cubic AlN (110) (F-43m, no. 216), 6.2 Å film by r2SCAN => computed smallest direct gap 3.214 eV; vs observed: AlN (F-43m): smallest direct gap = 5.93 eV (film, spectroscopic ellipsometry)
trigonal HfZr2S6 (P-3m1, no. 164) by r2SCAN+rVV10 => computed smallest direct gap 0.540 eV